Calculated properties

crystal, space group, system, method, volume [Å³/atom], experiment
fluorite CdF2, "Fm-3m, No. 225", +1.6% isotropic strain within the (001) plane, DFT (PBEsol), 13, unstrained CdF2 (Fm-3m): volume 13.03 Å³/atom (diffraction)